First-principles data

Cs6SnI2 (space group P4/mnc, no. 128) was studied in GGA-PBE, where its volume equals 83.9 Å³/atom. RbFeVO4 (space group I-4) was studied in r2SCAN+rVV10, where its volume equals 17.6 Å³/atom. VP2O6 (space group I-42d, no. 122) was studied in r2SCAN+U, where its volume equals 14.8 Å³/atom. Within GGA-PBE, ordered Sr0.25Ca0.75Se (space group P3m1, no. 156) is found to have a volume of 28.7 Å³/atom. NiGeTe (space group Pca21, no. 29) was studied in r2SCAN+rVV10, where its volume equals 18.4 Å³/atom. Within r²SCAN, Ba5Au6P6 (space group P-31m, no. 162) is found to have a volume of 26.8 Å³/atom. Within GGA-PBE, Ca4SmO(BO3)3 (space group Cm) is found to have a volume of 12.9 Å³/atom. When it is measured, the volume is 12.70 Å³/atom (diffraction). Within GGA-PBE, Cr5MnB4 (space group P4/m, no. 83) (nonmagnetic calculation) is found to have a volume of 8.8 Å³/atom.